Simulation summary

Within DFT (LDA), Sn2Ge2S7Se (P3m1) (remark: doubtful: it includes the strain energy of another functional's geometry) is found to have an enthalpy of formation of -0.37 eV atom⁻¹. In experiments on WSi2 (hexagonal, P6222), the band gap is 0.4 eV (film, resistivity vs temperature). Within DFT (LDA), tetragonal WSi2 (I4/mmm) (-1.2% uniaxial strain along [001]) is found to have a calculated band gap of 0.00 eV. Within DFT-PBEsol, Cd3Mg5S8 (P-4) (-0.5% uniaxial deformation along [100]) is found to have a unit cell dimension c of 11.47 Å, a theoretical density of 3.185 g/cm³, a mean nearest-neighbor separation of 2.458 Å, a shortest S–neighbor distance in the first coordination shell of 2.440 Å, a longest S bond length in the first coordination shell of 2.527 Å and an average lateral strain of 0.211 %. Within DFT-PBEsol, AsCo6P (C2) is found to have a near-Fermi-level density of states (DOS, window half-width ≈ 0.4 eV) of 1.117 states/eV per atom, a spin polarisation in the vicinity of the Fermi level of -49.68 % and a maximum local spin moment of 1.343 μ_B. hcp Ti (+0.75% uniaxial deformation along [0001]) was studied in GFN1-xTB (tight binding) (remark: without LO-TO splitting), where its highest-frequency Γ mode without LO–TO splitting equals 303 cm⁻¹. ORuS (Pmn21) ((001) biaxial strain, ε = -1.6%) was studied in HSE06@PBE, where its calculated minimum direct energy gap equals 2.787 eV. GeN2Zr (R-3m) was studied in SCAN, where its calculated band gap equals 0.27 eV. LiVO2 (I41/amd) (-2.4% uniaxial strain along [110]) was studied in MACE-MPA-0 (machine-learned potential), where its energy difference ΔE with respect to the unstrained lattice equals 1.033 meV per atom and its σ_uniaxial (tensile > 0) equals -1.470 GPa. Within DFT (r2SCAN), Al3Cd2GaS8 (C2) is found to have a calculated minimum direct energy gap of 3.124 eV. Within RPBE, O4TaTi (Cmmm) (remark: doubtful: it includes the strain energy of another functional's geometry) is found to have an enthalpy of formation of -2.63 eV atom⁻¹. Within DFT (LDA), GePt4Si3 (Pm) (+1% uniaxial deformation along [100]) is found to have a mean atomic volume of 15.1 Å^3/atom. BaO6Ru2Sr (Amm2) (-0.5% uniaxial deformation along [001]) was studied in DFT-PBEsol, where its near-Fermi-level density of states (DOS, window half-width ≈ 0.2 eV) equals 0.639 states/eV per atom, its energy difference ΔE with respect to the unstrained lattice equals 0.175 meV per atom and its σ_uniaxial (tensile > 0) equals -0.784 GPa. GeO2Zn (Pmc21) was studied in DFT-PBEsol, where its mean atomic volume equals 15.1 Å^3/atom. N2NaNb (R-3m) ((0001) biaxial strain, ε = +3%) was studied in DFT-PBEsol (remark: doubtful), where its directionally averaged hole effective mass (harmonic mean) equals 0.299 m₀. C4Ge2Si3Zr3 (P3m1) was studied in rev-vdW-DF2, where its near-Fermi-level density of states (DOS, window half-width ≈ 0.4 eV) equals 0.317 states/eV per atom. CNNbZr (P4/mmm) was studied in DFT (r2SCAN), where its mean atomic volume equals 11.7 Å^3/atom. AlIn4P5 (Imm2) (P = 6 GPa) was studied in DFT-PBEsol, where its effective mass of electrons equals 0.11 m₀. MgSe2Te2Zn3 (P3m1) (+2.4% (0001) biaxial strain, out-of-plane dimension fixed) was studied in PET-OMat-S (machine-learned potential), where its energy difference ΔE with respect to the unstrained lattice equals 9.837 meV per atom and its average in-plane stress (tensile positive) equals 2.249 GPa. Within PBE+U, Rb2Mn2Ge2O7 (P-31m) is found to have a mean atomic volume of 14.1 Å^3/atom. Measurements on SeSr (Fm-3m) find a volume of 30.23 Å³/atom (diffraction). Within DFT (r2SCAN), rock-salt SeSr (Fm-3m) is found to have a mean atomic volume of 30.9 Å^3/atom. Within DFT (LDA), a sheet of HfSSe (+0.75% biaxial strain in its plane) (remark: doubtful) is found to have an E_vac − E_VBM of 5.84 eV. SeTeZr (P-6m2) (same cell size and shape as MoSeTe) was studied in PBE+D3(BJ), where its near-Fermi-level density of states (DOS, window half-width ≈ 0.2 eV) equals 0.787 states/eV per atom. MgO2Zn (R-3m) (-2.4% (0001) biaxial strain, out-of-plane dimension fixed) was studied in PET-OMAD-S (machine-learned potential), where its energy difference ΔE with respect to the unstrained lattice equals 15.91 meV per atom and its average in-plane stress (tensile positive) equals -11.54 GPa. AsGaInN (P3m1) ((0001) biaxial strain, ε = +2.4%) was studied in PBE+SOC, where its near-Fermi-level density of states (DOS, window half-width ≈ 0.2 eV) equals 0.272 states/eV per atom and its ⟨vF⟩ equals 3.703 10⁵ m/s.